formula, space group, case, method, volume [A^3/atom], observed
TiSiO4, P2, -1.6% uniaxial strain along [010], GGA-PBEsol, 15.7, -
MoNb₂O₆, #136, -1.5% uniaxial strain along [001], r²SCAN, 11.5, -
Ge₃Si₆Sn₇, #6, +3% biaxial strain in the (010) plane, r²SCAN, 27.8, -
Be₂Ge₂Pb, #129, +4.5% uniaxial strain along [100], GGA-PBEsol, 16.9, -
SSeZn₂, #156, -, Stillinger-Weber (force field), 21.4, -
BiSbO4, Cmmm, +1.6% biaxial strain in the (001) plane, DFT-LDA, 14.5, "unstrained BiSbO4 (C2/c): volume = 12.86 Å³/atom (293 K, diffraction)"
AuOTeY, #156, -, MACE-MPA-0 (machine-learned potential), 23.5, -
wurtzite GeSi, -, -1% uniaxial strain along [1-100], PW91, 22.0, -
HfSi₂Ti, #26, +1.5% biaxial strain in the (001) plane, GGA-PBE, 16.4, -
NbO₅Ta, #12, at 6 GPa, PET-OMat-S (machine-learned potential), 13.9, -
Ga₃InP₄, #160, -1.5% biaxial strain in the (0001) plane, GFN1-xTB (tight binding), 22.7, -
bixbyite Al₂O₃, -, -, SevenNet-l3i5 (machine-learned potential), 9.0, Al2O3 (R-3c): volume = 8.50 Å³/atom (diffraction)